| crystal | space group | case | functional | remark | result | measured |
|---|---|---|---|---|---|---|
| tetragonal AlPt$_{9}$Sn$_{2}$ | P4/mmm, #123 | - | MACE-MPA-0 (machine-learned potential) | - | Hill-averaged shear modulus G$_{H}$ 59.95 GPa; E$_{Hill}$ 164.5 GPa; single-crystal elastic constant C11 272.2 GPa; single-crystal elastic constant C12 183.4 GPa; single-crystal elastic constant C13 183.2 GPa; single-crystal elastic constant C33 281.1 GPa | - |
| rhombohedral Cu$_{3}$Pt$_{4}$ | R3, #146 | [1$\bar{1}$00] axis strained uniaxially by -1.5% | r²SCAN | - | c 6.630 Å; ρ 16.67 g/cm³; mean nearest-neighbour (NN) spacing 2.642 Å; minimum distance from Cu to its nearest neighbors 2.612 Å; distance from Cu to its farthest first-shell neighbor 2.740 Å; average lateral strain 0.558 % | - |
| orthorhombic NiPt$_{5}$ | Cmmm, #65 | - | BEEF-vdW | - | ΔE$_{f}$ -0.04 eV atom⁻¹ | - |
| chalcopyrite cadmium germanium arsenide | - | - | PBEsol+D3 | - | volume 24.3 Å³/atom | - |
| tetragonal AsBGa$_{2}$P$_{2}$ | I$\bar{4}$m2, #119 | - | r²SCAN | - | volume 17.9 Å³/atom | - |
| CrB-type tantalum monoboride | - | - | r²SCAN | - | unit-cell parameter a 3.280 Å; b 8.695 Å; c 3.157 Å; ρ 14.14 g/cm³; mean nearest-neighbour (NN) spacing 2.143 Å | a = 3.276, b = 8.669, c = 3.157 Å (diffraction, on the paper's own axes), density = 14190 kg/m³ (CrB type) |
| cubic CdNi$_{4}$Y | F$\bar{4}$3m, #216 | - | WC | - | density of states within about 0.2 eV of the Fermi energy 0.760 states/eV per atom | - |
| orthorhombic CoIr$_{2}$Nb | Ama2, #40 | - | GGA-PBEsol | - | min. optical phonon freq. at Γ (imag. as negative) 105.5 1/cm | - |
| Ag7Mg | Fmmm | - | HSE | - | volume 17.8 Å³/atom | - |
| cubic Fe$_{4}$InTi | F$\bar{4}$3m, #216 | - | r²SCAN | doubtful | ΔE$_{f}$ -0.10 eV atom⁻¹ | - |
| tetragonal Hf$_{4}$O$_{4}$S$_{3}$Te | I4mm, #107 | - | SevenNet-0+D3(BJ) (machine-learned potential) | - | single-crystal elastic constant C44 20.26 GPa; ν$_{VRH}$ 0.241; polycrystalline longitudinal sound velocity 3.547 km/s; aggregate shear-wave velocity V$_{S}$ 2.072 km/s; Debye characteristic temperature from elastic data 272.6 K | - |
| tetragonal ordered W$_{2.5}$Mo$_{0.5}$Ni | P$\bar{4}$m2, #115 | - | GGA-PBEsol | - | volume 14.4 Å³/atom | - |